Calculated properties

formula & space group & case & functional & remark & result & experiment \\
\hline
Hf2CuPdAl2 & #12 & - & DFT-HSE06 & - & E_f -0.6 eV/atom & - \\
Ta2WSi6 & #21 & - & DFT-r2SCAN & without LO-TO splitting & highest Γ-point phonon frequency 431 cm-1 & - \\
BaPtSn & #187 & - & DFT-PBEsol & - & min. optical phonon freq. at Γ (imag. as negative) 60.83 cm-1 & - \\
hcp Ag & - & -1% isotropic strain within the (11-20) plane & EAM (force field) & without LO-TO splitting & highest Γ-point phonon frequency 180 cm-1 & - \\
CdAlInS4 & I-4 & - & DFT-r2SCAN & - & E_f -0.9 eV/atom & - \\
Zn6S2TeSe3 & P1 & -1.5% uniaxial strain along [001] & DFT-r2SCAN & - & volume per atom 22 Å^3/atom & - \\
Li6InSn & P-6m2 & on the lattice of Mg6InSn & optB88-vdW & - & DOS within ~0.2 eV of EF 0.459 states/eV per atom & - \\
ordered AlP0.75As0.25 & #115 & -0.8% [100] uniaxial strain & OFR2 & - & volume per atom 21 Å^3/atom & - \\
HfAuIn & F-43m & - & DFT (LDA) & - & min. optical phonon freq. at Γ (imag. as negative) 145.1 cm-1 & - \\
Ga2S2Te & #109 & -3% [100] uniaxial strain & DFT-PBEsol & without LO-TO splitting & highest Γ-point phonon frequency 380 cm-1 & - \\
fluorite CaF2 & - & - & AM05 & - & volume per atom 14 Å^3/atom & volume 13.59 Å³/atom (diffraction) \\
ramsdellite TiO2 & - & -1.2% isotropic strain within the (100) plane & PET-OMAD-S (machine-learned potential) & - & volume per atom 11 Å^3/atom & unstrained TiO2 (Pnma): volume 11.43 Å³/atom (diffraction) \\
CdZn6O7 & #160 & - & DFT-HSE06 & - & calculated minimum vertical band gap 1.653 eV & - \\
PbZnSSe & #156 & - & DFT-PBEsol & doubtful & direction-averaged optical dielectric constant 9.658; average κL at 300 K 3.205 W/(m·K); 300 K lattice thermal conductivity (LTC) transverse to the c axis 3.572 W/(m·K); c-axis κ_lat at 300 K 2.472 W/(m·K); average lattice thermal conductivity of the isotopically pure crystal at 300 K 3.243 W/(m·K); zero-frequency electronic refractive index (directional average) 3.108 & - \\
BaPtWO6 & #149 & - & DFT-r2SCAN & doubtful & CBM effective mass 2.36 m_0 & - \\
ordered Sn0.25Ge0.125Si0.625 & #156 & +0.8% isotropic strain within the (0001) plane & WC & doubtful: the average over energy may be far from the value at the Fermi level itself, and can even change the other way & DOS within ~0.2 eV of EF 0.095 states/eV per atom & - \\